{"formula": "W2MoS9", "sg": "Cmmm", "case": "at 1.5 GPa", "xc": "PBE", "volume [Å^3/atom]": 27}
{"formula": "wurtzite AlP", "sg": "P63mc", "xc": "GFN1-xTB (tight binding)", "volume [Å^3/atom]": 22}
{"formula": "aluminum tantalum carbide (Al3Ta3C4)", "sg": "No. 164", "case": "pressure: 5 GPa", "xc": "PBEsol", "volume [Å^3/atom]": 12}
{"formula": "cupric sulfide", "sg": "No. 59", "xc": "PBE+D3(BJ)", "volume [Å^3/atom]": 15, "experiment": "CuS (P63/mmc): volume = 16.82 Å³/atom (55 K, diffraction)"}
{"formula": "C2SiTi", "sg": "No. 156", "case": "-1% isotropic strain within the (0001) plane", "xc": "r2SCAN", "volume [Å^3/atom]": 12}
{"formula": "ordered Sn0.25Si0.75", "sg": "No. 156", "case": "pressure: 1 GPa", "xc": "GFN1-xTB (tight binding)", "volume [Å^3/atom]": 24}
{"formula": "HfZrGe2O8", "sg": "Cm", "xc": "PBEsol", "volume [Å^3/atom]": 13}
{"formula": "lead tin selenide (PbSn2Se3)", "sg": "No. 164", "xc": "SevenNet-l3i5 (machine-learned potential)", "volume [Å^3/atom]": 29}
{"formula": "MoReS2Se2", "sg": "No. 8", "case": "+1% isotropic strain within the (100) plane", "xc": "PBE+D3(BJ)", "volume [Å^3/atom]": 18}
{"formula": "barium ruthenium manganese oxide (Ba3RuMn2O9)", "sg": "No. 160", "xc": "PBEsol", "volume [Å^3/atom]": 13}
{"formula": "AgAlSSe", "sg": "No. 160", "xc": "PET-OMAD-S+D3(BJ) (machine-learned potential)", "volume [Å^3/atom]": 22}
{"formula": "nickeline (nickel arsenide)", "sg": "No. 194", "xc": "PET-MAD-S 1.6 (machine-learned potential)", "volume [Å^3/atom]": 14, "experiment": "volume = 14.07 Å³/atom (diffraction)"}